Computed values

With PET-OMat (a learned potential that was trained on PBE), at its own relaxed structure and not DFT's, we obtain for CoGa3 (P42/mnm) a volume of 16.0 Å³ per atom. Experimentally, it has a volume of 15.33 Å³/atom (diffraction).

With r2SCAN+D4, we obtain for tetragonal TmAu2 (I4/mmm) a lattice constant a of 3.656 Å and a lattice constant c of 8.888 Å. In the lab, it shows a = 3.644, c = 8.896 Å (diffraction).

With r²SCAN, we obtain for orthorhombic Mg3(BO3)2 (Pnnm) (remark: of the electrons alone, at long wavelengths) a refractive index of 1.65 and a birefringence of 0.0178. Experiment gives Mg3(BO3)2 (Pnnm) a refractive index of 1.652 (single crystal, at 589 nm, least principal value).

Calculations on orthorhombic SrBi2Nb2O9 (Cmc2_1) with PBE0 (remark: the highest of several in any direction) yield a LO phonon at Γ of 906 cm⁻¹.

With rev-vdW-DF2, we obtain for hexagonal Ni2P a spin moment of Ni of 0.00 μB.

Calculations on cubic NiS2 with PBE+D3 (remark: D3 may have made this false) yield an elastic constant C33 of 176 GPa, an elastic constant C44 of 59.7 GPa and an elastic constant C66 of 59.7 GPa.

Calculations on alpha-CdSO4 (Pmn2_1) with r²SCAN yield an energy of formation of -1.51 eV per atom. When CdSO4 (Pmn21) is measured, the formation enthalpy is -222.22 kcal/mol (291 K).

With LC-ωPBE, we obtain for monoclinic Na2In2GeS6 (Cc) (geometry from r2SCAN plus rVV10 nonlocal correlation) a calculated band gap of 8.39 eV. As measured, it has a band gap of 3.17 eV (powder, 298 K, UV-vis diffuse reflectance).